Computed values

Q: What does GLLB-SC give for yttrium sesquioxide [R-3c] ((0001)-plane biaxial strain: -1.5%)?
A: The calculated bandgap is 8.31 eV.
In the lab, unstrained Y2O3 (cubic, Ia-3) shows a band gap of 5.6 eV.

Task: estimate the DFT (PBEsol) result for Y2In3BN6 [Cm].
Answer: calculated bandgap 0.54 eV

Q: What does HSE06 hybrid DFT give for AlV$_{2}$O$_{4}$ [Fd-3m] (relaxed from Fd-3m)?
A: The calculated bandgap is 0.00 eV.

Task: estimate the r2SCAN meta-GGA result for Pb$_{2}$CdSeTe$_{2}$ [I4mm] ((001)-plane biaxial strain: +2%).
Answer: calculated bandgap 0.00 eV

Task: estimate the PBE0@PBE result for MgZn$_{2}$O$_{3}$ [Cmc2$_{1}$] (Cmc21 chemical order, 56% hetero-pairs).
Answer: calculated bandgap 3.98 eV
Experiment gives MgZn2O3 (alloy, P63mc) a band gap of 3.99 eV (film, optical transmission).

Task: estimate the MS2 result for BiVS$_{4}$ [P-6m2] (without spin polarization).
Answer: calculated bandgap 0.00 eV

Q: What does DFT (PBEsol) give for CsReS4 [I41/amd]?
A: The calculated bandgap is 0.90 eV.

Q: What does RPBE give for KAgBrI [R3m]?
A: The calculated bandgap is 2.34 eV.